Calculated properties

ScZrInN (space group P63mc)
functional: r²SCAN, from the Fermi surface
average plasma frequency ω$_p$: 3.65 eV

Ba2W3As3 (space group P-6m2)
functional: r²SCAN+rVV10, from the Fermi surface
average plasma frequency ω$_p$: 1.86 eV

ScMo6S8 (space group R-3)
functional: r²SCAN+rVV10, from the Fermi surface
average plasma frequency ω$_p$: 1.63 eV

C49-Si$_2$Ti
functional: r²SCAN, from the Fermi surface
average plasma frequency ω$_p$: 3.28 eV
measured: Si2Ti (Fddd): plasma energy 4.2 eV (Drude fit to optical constants)

orthorhombic Ca$_3$Ge$_3$Rh$_2$ (space group Cmcm)
functional: PBEsol, from the Fermi surface
average plasma frequency ω$_p$: 2.74 eV

Tl2ZnAlTe5 (space group Imm2)
functional: r²SCAN+rVV10, from the Fermi surface
average plasma frequency ω$_p$: 4.26 eV

tetragonal AlTh$_2$ (space group I4/mcm)
functional: r²SCAN+rVV10, from the Fermi surface
average plasma frequency ω$_p$: 4.06 eV

monoclinic GaRuY$_5$ (space group C2)
functional: r²SCAN, from the Fermi surface
average plasma frequency ω$_p$: 1.11 eV

monoclinic RhTe$_3$ (space group C2/m)
functional: r²SCAN+D4, from the Fermi surface
average plasma frequency ω$_p$: 2.01 eV

hexagonal Ru$_3$Si$_2$Y (space group P6/mmm)
functional: r²SCAN, from the Fermi surface
average plasma frequency ω$_p$: 5.22 eV

Cs3Tl5 (space group R3m)
functional: r²SCAN+rVV10, from the Fermi surface
average plasma frequency ω$_p$: 1.54 eV

trigonal C$_3$KSbZn (space group P$\bar{3}$m1)
functional: r²SCAN+rVV10, from the Fermi surface
average plasma frequency ω$_p$: 3.14 eV

monoclinic ReTe$_2$W (space group Pm)
functional: r²SCAN+rVV10, from the Fermi surface
average plasma frequency ω$_p$: 1.76 eV

tetragonal Ni$_2$P$_2$Zr (space group I4/mmm)
functional: PBEsol, from the Fermi surface
average plasma frequency ω$_p$: 4.09 eV

cubic Co$_6$ScTi (space group Fm$\bar{3}$m)
functional: r²SCAN, from the Fermi surface
average plasma frequency ω$_p$: 3.56 eV

Chevrel-phase Mo$_3$Te$_4$
functional: r²SCAN+rVV10, from the Fermi surface
average plasma frequency ω$_p$: 1.14 eV

rhombohedral Cl$_2$Hf$_2$N (space group R$\bar{3}$m)
functional: r²SCAN, from the Fermi surface
average plasma frequency ω$_p$: 4.54 eV

trigonal MoTa$_2$ (space group P$\bar{3}$m1)
functional: r²SCAN, from the Fermi surface
average plasma frequency ω$_p$: 6.32 eV

hexagonal InPb$_2$Rh$_3$ (space group P6/mmm)
functional: r²SCAN+rVV10, from the Fermi surface
average plasma frequency ω$_p$: 4.23 eV

tetragonal Ca$_5$Zn$_3$ (space group I4/mcm)
functional: r²SCAN+rVV10, from the Fermi surface
average plasma frequency ω$_p$: 3.11 eV

rhombohedral H$_4$HfMg (space group R$\bar{3}$m)
functional: PBEsol, from the Fermi surface
average plasma frequency ω$_p$: 4.49 eV

CsLa2GeCl2 (space group P-3m1)
functional: r²SCAN+rVV10, from the Fermi surface
average plasma frequency ω$_p$: 2.73 eV

orthorhombic AlGe$_2$Y$_5$ (space group Cmcm)
functional: r²SCAN, from the Fermi surface
average plasma frequency ω$_p$: 0.98 eV

Mo3Zn2C (space group P4132)
functional: r²SCAN, from the Fermi surface
average plasma frequency ω$_p$: 1.20 eV